DFT results

LDA run on rock-salt indium antimonide (Fm3̄m, No. 225) finished: mean atomic volume = 26.8 A^3/atom [experiment: InSb (F-43m): volume = 33.98 Å³/atom (diffraction)]
RS-DDH run on IrPTe (P21/c) finished: calculated minimum direct band gap = 1.341 eV
r2SCAN+rVV10 run on S7 Se1 Sn2 Ta2 (P3m1, No. 156) finished: mean atomic volume = 21.6 A^3/atom
MN15-L run on C5H10N2Te2 (C2/c) finished: calculated bandgap energy = 1.49 eV
r²SCAN run on BePbPSb (Cc) finished: density of states within about 0.2 eV of the Fermi energy = 0.080 states/eV per atom, Voigt–Reuss–Hill shear modulus = 34.96 GPa, VRH Young's modulus = 86.98 GPa, Poisson's ratio νH in the Hill approximation = 0.244, polycrystalline longitudinal sound velocity = 4.086 km/s, aggregate shear-wave velocity VS = 2.378 km/s
r2SCAN+rVV10 run on F2 Pd1 Se2 (P1̄, No. 2) finished: harmonic mean of the directional hole effective masses = 0.683 m_e
HSE06 run on VCu3 (Fm-3m) (remark: without LO-TO splitting) finished: highest-frequency Γ mode without LO–TO splitting = 263 cm^-1
r²SCAN run on purple gold (AuAl₂), shear strain of +4.5% between the [001] and [110] directions finished: optical reflectivity at a wavelength of 589 nm = 49.52 %, refractive index n (λ = 589 nm) = 0.792, extinction coefficient at 589 nm = 1.750, refractive index n (λ = 193 nm) = 0.919, extinction coefficient at 193 nm = 2.031
GGA-PBEsol run on Cd1 Mg1 S2 (P3m1, No. 156) finished: mean atomic volume = 23.7 A^3/atom
rVV10 run on HfRh4In2Si (P4/mmm), +2% biaxial strain in the (001) plane finished: density of states within about 0.2 eV of the Fermi energy = 0.627 states/eV per atom
r²SCAN run on Au2 Ge1 S4 Sr1 (I222, No. 23) finished: median photon energy hν for optical transitions = 5.699 eV
r²SCAN run on Fe1 Ga1 Mn6 O2 (Fm3̄m, No. 225), using the Mn₆FeGaN₂ cell parameters finished: magnetization M = 2.31 μB/atom
r2SCAN+rVV10 run on In4 P3 Sb1 Sn4 (P4̄3m, No. 215) (remark: doubtful) finished: density of states within about 0.4 eV of the Fermi energy = 0.367 states/eV per atom
PET-MAD-S 1.6 (machine-learned potential) run on SrRhIrGe2 (I-4m2), +1% biaxial strain in the (110) plane finished: mean atomic volume = 19.5 A^3/atom
r²SCAN run on Co1 Cs1 O2 (Fd3̄m, No. 227) finished: E_f = -1.34 eV atom⁻¹
PET-OMat-S (machine-learned potential) run on In2 Li3 (R3̄m, No. 166), (0001) plane strained biaxially by +1% finished: mean atomic volume = 19.4 A^3/atom [experiment: unstrained In2 Li3 (R-3m): volume = 19.18 Å³/atom (diffraction)]